Task: estimate the DFT (PBE) result for lanthanum orthoarsenate [Cmc2₁, no. 36].
Answer: density 5.950 g/cm³, mean distance to the nearest neighbour 1.910 Å, lattice constant a 3.815 Å, lattice constant b 13.64 Å, lattice constant c 5.962 Å and mean distance from the As site to its 6 nearest neighbours 1.964 Å

Task: estimate the Tersoff (force field) result for CSi3 [P3m1] (+2.4% uniaxial strain along [0001]).
Answer: volume 15 Å³/atom

Task: estimate the DFT (PBEsol) result for orthorhombic perovskite lanthanum manganese oxide.
Answer: volume 12 Å³/atom
When it is measured, the volume is 12.24 Å³/atom (298 K, diffraction).

Task: estimate the DFT (PBE) result for O6 Ru1 Sn1 Sr2 [P4/mmm, no. 123] (remark: not the ground state).
Answer: volume 13 Å³/atom

Q: What does DFT-LDA give for cubic caesium lead bromide [Pm3̄m, no. 221]?
A: The mean electron effective mass is 0.19 m_e.

Task: estimate the HSE06@PBE result for ordered GeS₀.₅Se₀.₅ [P1, no. 1].
Answer: computed band gap 1.6 eV
Experiment gives GeS0.5Se0.5 (alloy, Pnma) a band gap of 1.28 eV (optical absorption).

Q: What does optB88-vdW give for WMoS4 [Pm]?
A: The volume is 18 Å³/atom.

Q: What does RPBE give for silicon(IV) oxide [I4₁/amd, no. 141] (remark: without LO-TO splitting)?
A: The highest zone-center phonon frequency is 897 cm-1.
When SiO2 (rutile (stishovite), P42/mnm) is measured, the highest zone-centre phonon is 967 cm⁻¹ (Raman scattering).

Task: estimate the PBE+D4 result for In2 La1 N3 [P3̄m1, no. 164] (ordered P3m1 structure with 33% unlike-atom pairs) (remark: doubtful: it includes the strain energy of another functional's geometry).
Answer: energy relative to the P-3m1 order with 33% unlike pairs 3.288 meV/atom

Task: estimate the DFT-LDA result for In1 Na1 S1 [P4/mmm, no. 123].
Answer: density of states within about 0.2 eV of the Fermi level 0.304 states/eV per atom, mean Fermi velocity 6.930 10⁵ m/s, shear modulus (Hill average) 17.12 GPa, Young's modulus (Hill average) 42.91 GPa, elastic constant C11 46.34 GPa and elastic constant C12 25.50 GPa

Q: What does PET-OMat-S (machine-learned potential) give for Al3 As5 Ga3 P1 [P3m1, no. 156]?
A: The elastic constant C44 is 34.09 GPa.

Q: What does DFT (PBEsol) give for Mo3 Pt1 [Pm3̄m, no. 221]?
A: The density is 13.30 g/cm³, the mean distance to the nearest neighbour is 2.773 Å, the lattice constant a is 3.921 Å and the mean distance from the Pt site to its 12 nearest neighbours is 2.773 Å.

Q: What does DFT-LDA give for Pt4S3Se5 [P3m1] (+2.4% biaxial strain in the (0001) plane)?
A: The computed band gap is 0.0 eV.

Task: estimate the SevenNet-l3i5 (machine-learned potential) result for O5 Sn1 W1 [Pm, no. 6] (under biaxial strain of -0.8% in the (001) plane).
Answer: volume 14 Å³/atom

Q: What does DFT (PBEsol) give for Ba1 Fe2 S3 [Cmcm, no. 63] ([100], [001] shear strain component = +4.5%)?
A: The density of states within about 0.4 eV of the Fermi level is 0.608 states/eV per atom, the energy relative to the unstrained cell is 5.371 meV/atom and the shear stress is 2.017 GPa.

Task: estimate the revPBE result for Ge1 Si1 V1 [F222, no. 22] (+2.4% biaxial (010) strain at constant perpendicular cell length).
Answer: density of states within about 0.2 eV of the Fermi level 0.699 states/eV per atom